Simulation summary

| compound | symmetry | case | functional | remark | result | expt. |
|---|---|---|---|---|---|---|
| CdCoAl4O8 (cadmium cobalt aluminum oxide) | F-43m | - | r2SCAN | - | unit-cell edge length a 8.242 angstrom; ρ_calc 4.831 g/cm3; average nearest-neighbor distance 1.936 angstrom | - |
| Cu3As2O8 | P-1 | -0.75% uniaxial strain along [100] | HSE06 | not the ground state | unit-cell edge length a 5.036 angstrom; b-axis length 5.627 angstrom; unit-cell parameter c 6.383 angstrom; ρ_calc 4.890 g/cm3; average nearest-neighbor distance 1.736 angstrom; minimum distance from As to its nearest neighbors 1.656 angstrom | unstrained Cu3As2O8 (lammerite, P21/c): density = 5.18 g/cm³ |
| LiNaTa2O6 (lithium sodium tantalum oxide) | Amm2 | - | r2SCAN | - | unit-cell edge length a 7.841 angstrom; b-axis length 5.538 angstrom; unit-cell parameter c 5.678 angstrom; ρ_calc 6.571 g/cm3; average nearest-neighbor distance 1.971 angstrom | - |
| cubic perovskite NaNbO3 | - | - | HSE06 | - | unit-cell edge length a 3.932 angstrom; ρ_calc 4.475 g/cm3; average nearest-neighbor distance 2.129 angstrom; minimum distance from Na to its nearest neighbors 2.781 angstrom; distance from sodium to the furthest atom in its first coordination sphere 2.781 angstrom | a = 3.94 Å (diffraction); NaNbO3 (orthorhombic, Pbcm): density = 4.55 g/cm³ |
| Ba1 Ir1 O6 Si1 | P312 | - | r2SCAN | - | unit-cell edge length a 4.993 angstrom; unit-cell parameter c 5.799 angstrom; ρ_calc 6.018 g/cm3; average nearest-neighbor distance 1.907 angstrom; minimum distance from Ba to its nearest neighbors 2.670 angstrom; distance from barium to the furthest atom in its first coordination sphere 2.670 angstrom | - |
| C12H10Cl2HgN2O4 | P-1 | at 1 GPa | r2SCAN+D3(BJ) | - | unit-cell edge length a 3.692 angstrom; b-axis length 6.301 angstrom; unit-cell parameter c 14.25 angstrom; ρ_calc 2.671 g/cm3; average nearest-neighbor distance 1.266 angstrom; minimum distance from N to its nearest neighbors 1.327 angstrom | C12H10Cl2HgN2O4 (P-1): a = 3.83, b = 6.563, c = 14.583 Å (single crystal, 298 K, single-crystal X-ray diffraction, on the paper's own axes) |
| C14H14N4O4 | P-1 | at 2 GPa | HSE06+D3 | - | unit-cell edge length a 4.565 angstrom; b-axis length 8.370 angstrom; unit-cell parameter c 8.597 angstrom; ρ_calc 1.647 g/cm3; average nearest-neighbor distance 1.134 angstrom; minimum distance from H to its nearest neighbors 1.044 angstrom | - |
| CsCaBi | P4/nmm | at 3 GPa | HSE06 | - | unit-cell edge length a 5.289 angstrom; unit-cell parameter c 8.594 angstrom; ρ_calc 5.276 g/cm3; average nearest-neighbor distance 3.347 angstrom; average of the 4 shortest interatomic distances from the Ca site 3.159 angstrom | - |
| Li2MnCl4 | I-42m | +1.6% biaxial strain in the (001) plane | PBEsol | - | unit-cell edge length a 5.627 angstrom; unit-cell parameter c 10.45 angstrom; ρ_calc 2.114 g/cm3; average nearest-neighbor distance 2.341 angstrom; minimum distance from Li to its nearest neighbors 2.370 angstrom; distance from lithium to the furthest atom in its first coordination sphere 2.370 angstrom | - |
| Fe2B (iron boride) | I4/mcm | at 4.5 GPa | PBEsol | - | unit-cell edge length a 4.961 angstrom; unit-cell parameter c 4.127 angstrom; ρ_calc 8.009 g/cm3; average nearest-neighbor distance 2.102 angstrom; minimum distance from B to its nearest neighbors 2.064 angstrom; distance from boron to the furthest atom in its first coordination sphere 2.121 angstrom | Fe2B (I4/mcm) at ambient pressure: a = 5.109, c = 4.249 Å (diffraction), density = 7.43 g/cm³ |
| SrMg6Al2 | P4/mmm | - | r2SCAN | - | unit-cell edge length a 4.611 angstrom; unit-cell parameter c 10.26 angstrom; ρ_calc 2.188 g/cm3; average nearest-neighbor distance 2.933 angstrom; minimum distance from Sr to its nearest neighbors 3.511 angstrom; distance from strontium to the furthest atom in its first coordination sphere 3.744 angstrom | - |
| monoclinic Pt3Si | - | +1.5% biaxial strain in the (001) plane | r2SCAN | - | unit-cell edge length a 7.794 angstrom; b-axis length 7.978 angstrom; unit-cell parameter c 5.378 angstrom; ρ_calc 16.92 g/cm3; average nearest-neighbor distance 2.386 angstrom; minimum distance from Pt to its nearest neighbors 2.343 angstrom | Pt3Si (C2/m): a = 7.724, b = 7.767, c = 5.39 Å (on the paper's own axes); unstrained Pt3Si (α, low-temperature, GePt3 type, C2/m): density = 17.56 g/cm³ |
| TiRh4In3 intermetallic | I4/mmm | - | r2SCAN | - | unit-cell edge length a 4.310 angstrom; unit-cell parameter c 13.83 angstrom; ρ_calc 10.39 g/cm3; average nearest-neighbor distance 2.740 angstrom | - |
| N2 Se2 Sr5 | C2/m | at 4 GPa | HSE06 | - | unit-cell edge length a 13.67 angstrom; b-axis length 5.030 angstrom; unit-cell parameter c 7.730 angstrom; ρ_calc 4.691 g/cm3; average nearest-neighbor distance 2.607 angstrom; minimum distance from N to its nearest neighbors 2.424 angstrom | - |
| Ge5 Se7 | C2/m | +3% uniaxial strain along [100] | r2SCAN | - | unit-cell edge length a 13.26 angstrom; b-axis length 3.699 angstrom; unit-cell parameter c 12.33 angstrom; ρ_calc 5.138 g/cm3; average nearest-neighbor distance 2.559 angstrom; minimum distance from Ge to its nearest neighbors 2.525 angstrom | - |
| IrCo2 intermetallic | P-3m1 | +2.4% biaxial strain in the (0001) plane | PBEsol | - | unit-cell edge length a 2.660 angstrom; unit-cell parameter c 6.057 angstrom; ρ_calc 13.87 g/cm3; average nearest-neighbor distance 2.486 angstrom; minimum distance from Ir to its nearest neighbors 2.588 angstrom; distance from iridium to the furthest atom in its first coordination sphere 2.660 angstrom | - |